DFT results

crystal & space group & theory & cell volume per atom [Å3/atom] & expt. \\
\hline
CuAu-ordered GaSb0.5As0.5 & - & DFT-LDA & 24.9 & - \\
Mg3Hg3SeS5 & Cm & PET-OMat-S (machine-learned potential) & 25.6 & - \\
AgInCl4 & P-1 & PBE+D3(BJ) & 25.1 & - \\
carbon & R-3m & DFT-LDA & 9.0 & C (Fd-3m): volume 5.67 Å³/atom (283 K, diffraction) \\
zinc-blende InP & F-43m & PET-OMat-S (machine-learned potential) & 26.5 & volume 25.03 Å³/atom (diffraction) \\
W5Au3 & Im-3m & PET-OMat-S (machine-learned potential) & 16.6 & - \\
ordered Hf0.25Ti0.75O2 & I-42m & GGA-PBEsol & 10.0 & - \\
wurtzite indium(III) nitride & P63mc & DFT-LDA & 15.0 & volume 15.39 Å³/atom (diffraction) \\
ordered In0.5Ga0.5Sb & P3m1 & PET-OMat-S (machine-learned potential) & 33.4 & - \\
ordered FeSe0.5Te0.5 & P-6m2 & GGA-PBE & 17.9 & - \\
MnFe6 & C2/m & SevenNet-l3i5 (machine-learned potential) & 10.8 & - \\
KH2OCl3 & Pc & MACE-MPA-0 (machine-learned potential) & 24.0 & - \\
chalcopyrite copper aluminum sulfide & I-42d & GGA-PBE & 18.9 & volume 18.57 Å³/atom (diffraction) \\
Ge6SiC & P3m1 & GGA-PBE & 20.5 & - \\
aphthitalite (K1.5Na0.5SO4) & - & MACE-MPA-0 (machine-learned potential) & 15.6 & volume 14.59 Å³/atom (diffraction) \\
ScIn2Ga3N6 & Cm & PET-OMat-S (machine-learned potential) & 13.6 & - \\
MgPb & C2/m & EAM (force field) & 25.9 & - \\
ordered Ba0.5Sr0.5 & Pm-3m & GGA-PBEsol & 55.0 & - \\
gallium niobate & Cmmm & PET-OMat-S+D3(BJ) (machine-learned potential) & 11.2 & GaNbO4 (C2): volume 12.59 Å³/atom (diffraction) \\
orthorhombic germanium monosulfide & Pnma & rev-vdW-DF2 & 20.8 & volume 20.48 Å³/atom (diffraction) \\
In2GaAl3As6 & Cm & optB88-vdW & 25.6 & - \\
Ta2Mo & Fmmm & PET-MAD-S 1.6 (machine-learned potential) & 17.2 & - \\
ordered LiTa0.5Nb0.5O3 & R3 & SevenNet-l3i5 (machine-learned potential) & 11.0 & - \\
HfSnO4 & P-421m & SevenNet-l3i5 (machine-learned potential) & 12.7 & - \\
Cd3HgZn4Se8 & R3m & GGA-PBE & 26.7 & - \\
theta-Al2O3 & C2/m & SevenNet-0 (machine-learned potential) & 9.6 & volume 9.37 Å³/atom (diffraction) \\
Al6P3SbAs2 & Pm & GFN1-xTB (tight binding) & 21.9 & - \\
ordered Al0.6Ga0.4P0.6As0.4 & Cm & GGA-PBE & 21.9 & - \\
ordered Sn0.375Si0.125Ge0.5 & P-43m & DFT-LDA & 25.4 & - \\
PTaO2Se2 & Pm & MACE-MPA-0 (machine-learned potential) & 21.7 & - \\
ZnHfO3 & R3c & GGA-PBEsol & 11.4 & - \\
zinc blende tin carbide & - & GGA-PBEsol & 15.9 & - \\